Simulation summary

Crystal, Space group, Case, Theory, Result, experiment
tetragonal Ni3Co4Mn, "P-4m2, #115", under uniaxial strain of -1% in the [001] direction, LDA, average DOS within approximately ±0.2 eV of the Fermi level 1.127 states/eV per atom; spin polarisation of the electronic states near the Fermi level -15.22 %; largest local magnetic moment (spin contribution) 2.736 μ_B, -
CuGaS2, P3m1, -1% biaxial strain in the (0001) plane, PBE, average DOS within approximately ±0.2 eV of the Fermi level 0.100 states/eV per atom, -
Ag4In, P-6m2, +2.4% biaxial strain in the (0001) plane, PBEsol, average DOS within approximately ±0.2 eV of the Fermi level 0.259 states/eV per atom; mean biaxial stress (tension positive) 3.170 GPa, -
tetragonal Ni3Pt3Sb2, "P-4m2, #115", -, PBE, average DOS within approximately ±0.2 eV of the Fermi level 0.880 states/eV per atom, -
orthorhombic AuPdTi2, "Pmm2, #25", under uniaxial strain of -0.75% in the [001] direction, PBE, average DOS within approximately ±0.2 eV of the Fermi level 1.132 states/eV per atom; average Fermi velocity 2.661 10⁵ m/s; E_strain 0.479 meV atom⁻¹; uniaxial stress (tension positive) -1.347 GPa, -
monoclinic GeSiP2, "Cm, #8", +3% (010) biaxial strain, PBEsol, average DOS within approximately ±0.2 eV of the Fermi level 0.205 states/eV per atom; average Fermi velocity 12.40 10⁵ m/s; E_strain 18.72 meV atom⁻¹; mean biaxial stress (tension positive) 5.779 GPa, -
tetragonal NiO, "P42/mmc, #131", constrained to the PdO lattice, PBEsol, average DOS within approximately ±0.2 eV of the Fermi level 0.716 states/eV per atom; average Fermi velocity 1.848 10⁵ m/s; spin polarisation of the electronic states near the Fermi level -13.66 %; largest local magnetic moment (spin contribution) 0.243 μ_B, "unstrained NiO (Fm-3m): ordered moment 2 μB (for Ni, bulk)"
tetragonal FeNaAs, "P4/nmm, #129", -, r2SCAN, average DOS within approximately ±0.2 eV of the Fermi level 0.734 states/eV per atom; largest local magnetic moment (spin contribution) 2.650 μ_B, ordered moment 0.17 μB (for Fe)
BaSrNbTiO6, P4mm, +2.4% biaxial strain in the (001) plane, PBEsol, average DOS within approximately ±0.2 eV of the Fermi level 0.213 states/eV per atom; E_strain 16.31 meV atom⁻¹; mean biaxial stress (tension positive) 8.391 GPa, -
BiTaS2Se2, Cm, -1.5% uniaxial strain along [010], PBE, average DOS within approximately ±0.2 eV of the Fermi level 0.294 states/eV per atom, -
Rh, -, -, PBEsol, average DOS within approximately ±0.2 eV of the Fermi level 1.284 states/eV per atom; average Fermi velocity 6.199 10⁵ m/s; polycrystalline shear modulus in the Voigt-Reuss-Hill approximation 177.2 GPa; Hill Young's modulus EH 443.3 GPa; elastic stiffness c11 474.0 GPa; elastic stiffness c12 208.1 GPa, "shear modulus 153 GPa, Young's modulus 379 GPa (fcc), C11 412.6 GPa (single crystal, 300 K), C12 194 GPa (single crystal)"
rhombohedral V2O3, -, "ε_biax = -3% in the (10-10) plane, all other strains zero", PBEsol, average DOS within approximately ±0.2 eV of the Fermi level 0.385 states/eV per atom; spin polarisation of the electronic states near the Fermi level 17.69 %; largest local magnetic moment (spin contribution) 0.955 μ_B; mean biaxial stress (tension positive) -20.29 GPa, unstrained V2O3 (R-3c): ordered moment 1.2 μB (for V)